{"formula": "ZrSe", "sg": "P4/nmm", "case": "on the lattice of ZrS", "xc": "optB88-vdW", "density of states within about 0.2 eV of the Fermi energy [states/eV per atom]": 0.667}
{"formula": "rhombohedral PtTa3Hf2", "sg": "#166", "case": "on the lattice of Hf2V3Pt", "xc": "PBEsol", "density of states within about 0.2 eV of the Fermi energy [states/eV per atom]": 0.579}
{"formula": "tetragonal NbSr2O4", "sg": "#139", "case": "at 20 GPa", "xc": "AM05", "density of states within about 0.2 eV of the Fermi energy [states/eV per atom]": 0.343}
{"formula": "tetragonal IrB (iridium monoboride)", "sg": "#109", "xc": "HSE06", "density of states within about 0.2 eV of the Fermi energy [states/eV per atom]": 0.238, "mean magnitude of the group velocity on the Fermi surface [10⁵ m/s]": 4.439}
{"formula": "CuTlTe2", "sg": "I-42d", "case": "-1.5% biaxial strain in the (001) plane", "xc": "rMS-RPBEl", "density of states within about 0.2 eV of the Fermi energy [states/eV per atom]": 0.101}
{"formula": "Ti4N", "sg": "Cmmm", "xc": "PBEsol", "density of states within about 0.2 eV of the Fermi energy [states/eV per atom]": 0.709}
{"formula": "tetragonal Co2RhTi3", "sg": "#123", "xc": "HSE06", "density of states within about 0.2 eV of the Fermi energy [states/eV per atom]": 0.462, "spin polarization near E_F [%]": 53.83, "max. atomic spin moment m_s [μ_B]": 1.817}
{"formula": "orthorhombic MoNb", "sg": "#74", "xc": "LDA", "density of states within about 0.2 eV of the Fermi energy [states/eV per atom]": 0.610, "mean magnitude of the group velocity on the Fermi surface [10⁵ m/s]": 6.637}
{"formula": "cubic GaSc2Mg", "sg": "#225", "xc": "HSE03", "density of states within about 0.2 eV of the Fermi energy [states/eV per atom]": 0.519, "mean magnitude of the group velocity on the Fermi surface [10⁵ m/s]": 3.924}
{"formula": "tetragonal HgPtTi", "sg": "#129", "xc": "r2SCAN+SOC", "density of states within about 0.2 eV of the Fermi energy [states/eV per atom]": 0.793}
{"formula": "rhombohedral SnCdSeTe", "sg": "#166", "case": "on the lattice of PbSnSeTe", "xc": "AM05+U+SOC", "density of states within about 0.2 eV of the Fermi energy [states/eV per atom]": 0.125}
{"formula": "Hf6PtAl2", "sg": "P-62m", "case": "-1% biaxial strain in the (11-20) plane", "xc": "rMS-RPBEl", "density of states within about 0.2 eV of the Fermi energy [states/eV per atom]": 0.823, "strain energy [meV/atom]": 2.834, "avg. in-plane stress (+ = tension) [GPa]": -2.254}
{"formula": "orthorhombic PbSi2Ge3", "sg": "#44", "xc": "LDA", "density of states within about 0.2 eV of the Fermi energy [states/eV per atom]": 0.072}
{"formula": "orthorhombic Hf2N (dihafnium nitride)", "sg": "#58", "xc": "vdW-DF-cx", "density of states within about 0.2 eV of the Fermi energy [states/eV per atom]": 0.465}
{"formula": "tetragonal Ta2ZrCN2", "sg": "#107", "xc": "PBEsol", "remark": "doubtful: this method may have relaxed the cell to another structure than the given one", "density of states within about 0.2 eV of the Fermi energy [states/eV per atom]": 0.382, "intraband plasma frequency ω_p (isotropic average) [eV]": 8.270, "ω_p ∥ c [eV]": 6.047, "orientationally averaged ρλ figure of merit [10⁻¹⁶ Ω m²]": 6.415, "ρ × λ parallel to the c axis [10⁻¹⁶ Ω m²]": 9.500}
{"formula": "trigonal NiRu3Mo2", "sg": "#156", "case": "+0.75% shear strain between [11-20] and [1-100]", "xc": "r²SCAN", "density of states within about 0.2 eV of the Fermi energy [states/eV per atom]": 1.018, "strain energy [meV/atom]": 0.196, "shear stress [GPa]": 0.629}
{"formula": "cubic Rh2MgSi", "sg": "#225", "xc": "rSCAN", "density of states within about 0.2 eV of the Fermi energy [states/eV per atom]": 0.315, "mean magnitude of the group velocity on the Fermi surface [10⁵ m/s]": 4.739}
{"formula": "BaScHg2Al2", "sg": "P-3m1", "xc": "HSE06", "density of states within about 0.2 eV of the Fermi energy [states/eV per atom]": 0.399, "polycrystalline shear modulus in the Voigt-Reuss-Hill approximation [GPa]": 37.60, "E_VRH [GPa]": 91.79, "elastic stiffness c11 [GPa]": 131.0, "elastic stiffness c12 [GPa]": 38.18, "elastic stiffness c13 [GPa]": 21.26}
{"formula": "FeB", "sg": "Cmcm", "xc": "r2SCAN+rVV10", "density of states within about 0.2 eV of the Fermi energy [states/eV per atom]": 0.469, "mean magnitude of the group velocity on the Fermi surface [10⁵ m/s]": 3.924, "spin polarization near E_F [%]": -48.38, "max. atomic spin moment m_s [μ_B]": 2.024, "expt.": "FeB (Pnma): ordered moment = 1.1 μB (for Fe, 4 K, magnetisation)"}
{"formula": "Ge3C", "sg": "R-3m", "case": "+0.8% biaxial strain in the (0001) plane", "xc": "TM", "density of states within about 0.2 eV of the Fermi energy [states/eV per atom]": 0.072}
{"formula": "Ca2Ni3Sn", "sg": "R-3m", "xc": "HISS+SOC", "density of states within about 0.2 eV of the Fermi energy [states/eV per atom]": 0.270}
{"formula": "trigonal Ni2AlCu3", "sg": "#156", "xc": "PBEsol+SOC", "density of states within about 0.2 eV of the Fermi energy [states/eV per atom]": 0.697, "max. atomic spin moment m_s [μ_B]": 0.261, "maximum magnitude of the site-projected orbital moment [μ_B]": 0.034}
{"formula": "TaV2W3C3", "sg": "P3m1", "case": "on the lattice of TaNb2W3C3", "xc": "HSEsol", "density of states within about 0.2 eV of the Fermi energy [states/eV per atom]": 0.348}
{"formula": "Ba2CuAu", "sg": "P63/mmc", "xc": "r²SCAN", "density of states within about 0.2 eV of the Fermi energy [states/eV per atom]": 0.650}
{"formula": "tetragonal PbCdAs2", "sg": "#115", "xc": "r2SCAN+D3(BJ)", "density of states within about 0.2 eV of the Fermi energy [states/eV per atom]": 0.117}
{"formula": "cubic PtIrGe", "sg": "#216", "xc": "PBEsol+SOC", "density of states within about 0.2 eV of the Fermi energy [states/eV per atom]": 0.346}
{"formula": "cubic PdY3Ba", "sg": "#221", "xc": "AM05", "remark": "doubtful", "density of states within about 0.2 eV of the Fermi energy [states/eV per atom]": 1.436}
{"formula": "rhombohedral W3Nb2", "sg": "#166", "xc": "OFR2", "density of states within about 0.2 eV of the Fermi energy [states/eV per atom]": 0.496}
{"formula": "cubic perovskite FeBaO3", "case": "+2.4% biaxial strain in the (111) plane", "xc": "PBEsol", "density of states within about 0.2 eV of the Fermi energy [states/eV per atom]": 0.232, "spin polarization near E_F [%]": -17.87, "max. atomic spin moment m_s [μ_B]": 2.811, "strain energy [meV/atom]": 14.88, "avg. in-plane stress (+ = tension) [GPa]": 7.994}
{"formula": "cubic ordered Zr0.5Hf0.5Ru", "sg": "#225", "xc": "TM", "density of states within about 0.2 eV of the Fermi energy [states/eV per atom]": 0.206, "mean magnitude of the group velocity on the Fermi surface [10⁵ m/s]": 4.838}
{"formula": "Cu3Sn", "sg": "P63/mmc", "case": "+3% biaxial strain in the (11-20) plane", "xc": "HISS", "density of states within about 0.2 eV of the Fermi energy [states/eV per atom]": 0.180, "strain energy [meV/atom]": 13.42, "avg. in-plane stress (+ = tension) [GPa]": 5.250}
{"formula": "tetragonal RuAl (ruthenium aluminide)", "sg": "#141", "case": "on the lattice of RuPt", "xc": "r2SCAN+SOC", "density of states within about 0.2 eV of the Fermi energy [states/eV per atom]": 1.092, "mean magnitude of the group velocity on the Fermi surface [10⁵ m/s]": 2.882}